Calculated properties

HSE06 run on Ge8MoNb2Ta (space group Pm), point defect Al_Ge (site 1 of 8), 1-in-16 replacement finished: substitution energy = 0.67 eV
HSE06 run on Fe2Pt3 (space group Fdd2), (100) surface, 4.6 Å film finished: net spin moment = 1.61 μB/atom
AM05 run on Pt2Si3 (space group P63/mmc), point defect Ni_Pt, 1-in-16 replacement finished: DOS within ~0.4 eV of EF = 0.291 states/eV per atom
r²SCAN+SOC run on Ta (space group Fd-3m) finished: atomic volume = 18.5 Å³/atom [observed: Ta (P-421m): volume = 18.34 Å³/atom (diffraction)]
PBEsol run on Sr5CaO6 (space group C2/m), P substituting for O (site 2 of 2), 1 in 24 (remark: doubtful: two programs disagree under PBEsol) finished: largest atomic spin magnetic moment = 0.520 Bohr magnetons
HSE12s run on Co5Ag3 (space group P1), Mg substituting for Ag (next to 6 Ag and 6 Co), 1 in 12 (remark: doubtful: the cells may be in different spin or electronic states, so their differences needn't come from the stated change) finished: DOS within ~0.4 eV of EF = 0.230 states/eV per atom, spin polarization near EF = -9.81 %, cell spin magnetic moment = 42.8 Bohr magnetons, largest atomic spin magnetic moment = 2.390 Bohr magnetons
mBEEF run on Nb5Si3 (space group Fmmm), Pb substituting for Nb (4-fold site), 1 in 20 finished: DOS within ~0.4 eV of EF = 0.439 states/eV per atom
HSE06 run on Ni3Pt2 (space group I4/mmm), (110) face, 3.8 Å thick film finished: calculated E_gap = 0.00 eV
HSE06 run on Co3Fe2Mn (space group P4/mmm), (101) face, 10.7 Å thick film finished: E_vac − EF = 3.85 eV
PET-OMat-S (machine-learned potential) run on BaCa2Mg (space group P4mm) finished: B0 = 15 GPa
OFR2 run on Co2NbTa (space group P21/m), (010) face, 5.9 Å thick film finished: E_vac − EF = 4.37 eV
vdW-DF3-opt1 run on GeSi3Sn2 (space group P3m1), neutral point defect V_Si (site 6 of 6), 36 atoms/cell (remark: doubtful: a label or description may not fit the structure that was computed) finished: DOS within ~0.4 eV of EF = 0.231 states/eV per atom